Computed values

Q: What does BLYP give for Pt5Zn (#65)?
A: The D(E) averaged from about 0.2 eV below to about 0.2 eV above EF is 0.992 states/eV per atom.

Task: estimate the BLYP result for AgGeV (#129) (on the lattice of MgVGe).
Answer: D(E) averaged from about 0.2 eV below to about 0.2 eV above EF 1.033 states/eV per atom

Task: estimate the DFT-LDA result for gallium trihydride (#71).
Answer: D(E) averaged from about 0.2 eV below to about 0.2 eV above EF 0.183 states/eV per atom and mean magnitude of the group velocity on the Fermi surface 4.606 10⁵ m/s

Q: What does r2SCAN+D3(BJ) give for ordered GaSbSe0.5S0.5Te2 (#10) (remark: doubtful)?
A: The D(E) averaged from about 0.2 eV below to about 0.2 eV above EF is 0.386 states/eV per atom.

Task: estimate the GGA-PBEsol result for AlNi2 (#227).
Answer: D(E) averaged from about 0.2 eV below to about 0.2 eV above EF 1.160 states/eV per atom

Task: estimate the r²SCAN result for ordered PbSi0.25Ge0.75 (#156) (-2.25% biaxial strain in the (10-10) plane, other dimensions held).
Answer: D(E) averaged from about 0.2 eV below to about 0.2 eV above EF 0.114 states/eV per atom, ΔE vs. the undeformed cell 10.83 meV/atom and half-trace of the in-plane stress tensor (compression negative) -2.623 GPa

Task: estimate the vdW-DF3-opt1 result for Ge6TaV2 (#21).
Answer: D(E) averaged from about 0.2 eV below to about 0.2 eV above EF 0.514 states/eV per atom

Task: estimate the M06-SX result for TaCo2Al (Fm-3m) (-1.5% biaxial strain in the (001) plane).
Answer: D(E) averaged from about 0.2 eV below to about 0.2 eV above EF 0.123 states/eV per atom, spin polarisation near the Fermi level 78.42 % and largest atomic spin magnetic moment 1.397 μ_B
Measurements on unstrained TaCo2Al (Fm-3m) find an ordered moment of 0.75 μB (for Co).

Q: What does GGA-PBEsol give for GaIn4Pd (#123) (remark: doubtful)?
A: The D(E) averaged from about 0.2 eV below to about 0.2 eV above EF is 0.318 states/eV per atom.

Task: estimate the r2SCAN+D3(BJ)-ATM result for LaSc2Zn (#123).
Answer: D(E) averaged from about 0.2 eV below to about 0.2 eV above EF 1.181 states/eV per atom

Task: estimate the HISS result for LaNiZn (#129).
Answer: D(E) averaged from about 0.2 eV below to about 0.2 eV above EF 0.559 states/eV per atom

Q: What does HSE give for AlCu2Pt (#123)?
A: The D(E) averaged from about 0.2 eV below to about 0.2 eV above EF is 0.287 states/eV per atom and the mean magnitude of the group velocity on the Fermi surface is 9.168 10⁵ m/s.

Task: estimate the HSE result for P3W2 (#187).
Answer: D(E) averaged from about 0.2 eV below to about 0.2 eV above EF 0.176 states/eV per atom, GH 110.5 GPa, E_VRH 281.2 GPa, C11 303.3 GPa, C12 95.26 GPa and C13 159.8 GPa

Q: What does r2SCAN+rVV10 give for dinickel germanide (#194)?
A: The D(E) averaged from about 0.2 eV below to about 0.2 eV above EF is 0.577 states/eV per atom.

Task: estimate the GGA-PBEsol result for CaMg2Zn3 (#123).
Answer: D(E) averaged from about 0.2 eV below to about 0.2 eV above EF 0.384 states/eV per atom

Task: estimate the HSE result for BaIn2Sc (#123) (on the lattice of BaYIn2).
Answer: D(E) averaged from about 0.2 eV below to about 0.2 eV above EF 0.628 states/eV per atom and mean magnitude of the group velocity on the Fermi surface 5.170 10⁵ m/s